First-principles data

Crystal  Symmetry  Case  Functional  Remark  Result  lab value
Lu2N  P-3m1  -  r2SCAN meta-GGA  -  phonon resistivity ρph perpendicular to c at T = 300 K 42.14 μΩ-cm; phonon contribution to the c-axis resistivity at 300 K 52.58 μΩ-cm; total EPC strength λ 0.455; electronic MFP λe (T = 300 K) 3.437 nm  -
Ti4AuAsC2  P-6m2, hexagonal  using the Ti4AuAsN2 cell parameters  r2SCAN meta-GGA  -  phonon resistivity ρph perpendicular to c at T = 300 K 45.91 μΩ-cm; phonon contribution to the c-axis resistivity at 300 K 95.75 μΩ-cm; total EPC strength λ 0.930; electronic MFP λe (T = 300 K) 3.171 nm  -
Ta2Se  P4/nmm, tetragonal  -  r2SCAN meta-GGA  doubtful  phonon resistivity ρph perpendicular to c at T = 300 K 132.5 μΩ-cm; phonon contribution to the c-axis resistivity at 300 K 421.8 μΩ-cm; total EPC strength λ 2.004; electronic MFP λe (T = 300 K) 1.928 nm  electron–phonon coupling constant = 0.61 (layered tetragonal, tP6, ceramic, by McMillan's formula, heat capacity with McMillan equation)
TiNbCN  P-3m1, trigonal  using the TiMoCN cell parameters  r2SCAN meta-GGA  -  phonon resistivity ρph perpendicular to c at T = 300 K 44.49 μΩ-cm; phonon contribution to the c-axis resistivity at 300 K 52.27 μΩ-cm; total EPC strength λ 0.390; electronic MFP λe (T = 300 K) 5.230 nm  -
YLuH4  P4/mmm, tetragonal  superlattice, 1/1 stacking  r2SCAN meta-GGA  -  phonon resistivity ρph perpendicular to c at T = 300 K 16.10 μΩ-cm; phonon contribution to the c-axis resistivity at 300 K 15.81 μΩ-cm; total EPC strength λ 0.325; electronic MFP λe (T = 300 K) 9.543 nm  -
TiW3  P4/mmm, tetragonal  -  r2SCAN meta-GGA  -  phonon resistivity ρph perpendicular to c at T = 300 K 6.991 μΩ-cm; phonon contribution to the c-axis resistivity at 300 K 8.163 μΩ-cm; total EPC strength λ 0.318; electronic MFP λe (T = 300 K) 10.79 nm  -
ScZn3  P63/mmc, hexagonal  using the TiZn3 cell parameters  r2SCAN meta-GGA  -  phonon resistivity ρph perpendicular to c at T = 300 K 16.99 μΩ-cm; phonon contribution to the c-axis resistivity at 300 K 16.19 μΩ-cm; total EPC strength λ 0.328; electronic MFP λe (T = 300 K) 7.975 nm  -
T′-lanthanum cuprate  -  +2% biaxial strain in (001), no Poisson relaxation  r2SCAN meta-GGA  -  phonon resistivity ρph perpendicular to c at T = 300 K 37.45 μΩ-cm; total EPC strength λ 0.283; electronic MFP λe (T = 300 K) 7.228 nm  -